First-principles data

SevenNet-0 (machine-learned potential) gives In2GaSbAs2 (P3m1, no. 156) (-0.8% uniaxial deformation along [0001]) a V/N of 29.7 Å3/atom.
MACE-MPA-0 (machine-learned potential) predicts that Cs3PtF5 (P4/mbm, no. 127) has a V/N of 24.3 Å3/atom.
PET-OMat-S (machine-learned potential) predicts that Zn2SSe (R-3m, no. 166) has a V/N of 18.0 Å3/atom.
PBEsol predicts that MgSiO3 (magnesium metasilicate) (C2/m, no. 12) ((001) biaxial strain, ε = -1%) has a V/N of 9.1 Å3/atom. Experimentally, unstrained MgSiO3 (Pbca) has a volume of 10.42 Å³/atom (diffraction).